{"formula": "Cs2TeI6", "sg": "Fm-3m", "xc": "DFT-PBEsol", "calculated least direct gap [eV]": 1.52}
{"formula": "CoSb3", "sg": "Im-3", "case": "on the r2SCAN structure", "lab value": "band gap = 0.23 eV (skutterudite)", "xc": "CAM-B3LYP", "calculated least direct gap [eV]": 2.81}
{"formula": "CaSi2B2O8", "sg": "Pnma", "xc": "HSEsol", "calculated least direct gap [eV]": 7.65}
{"formula": "Ag₃CuS₂", "sg": "I4₁/amd", "case": "using the r²SCAN-relaxed structure", "lab value": "band gap = 1.05 eV (room-temperature tetragonal, powder, 300 K, diffuse reflectance)", "xc": "PBE0", "calculated least direct gap [eV]": 1.60}
{"formula": "In₆S₇ (hexaindium heptasulfide)", "sg": "P2₁/m", "lab value": "band gap = 0.93 eV (optical band-edge spectroscopy)", "xc": "HSEsol", "calculated least direct gap [eV]": 0.67}
{"formula": "Ba(N₃)₂ (barium diazide)", "sg": "P2₁/m", "xc": "r2SCAN+rVV10", "calculated least direct gap [eV]": 4.22}
{"formula": "CaMg₂Bi₂", "sg": "P3̄m1", "xc": "HSEsol", "calculated least direct gap [eV]": 1.11}
{"formula": "YCd₄O(BO₃)₃", "sg": "Cm", "case": "using the r²SCAN-relaxed structure", "xc": "G₀W₀@PBE", "calculated least direct gap [eV]": 4.14}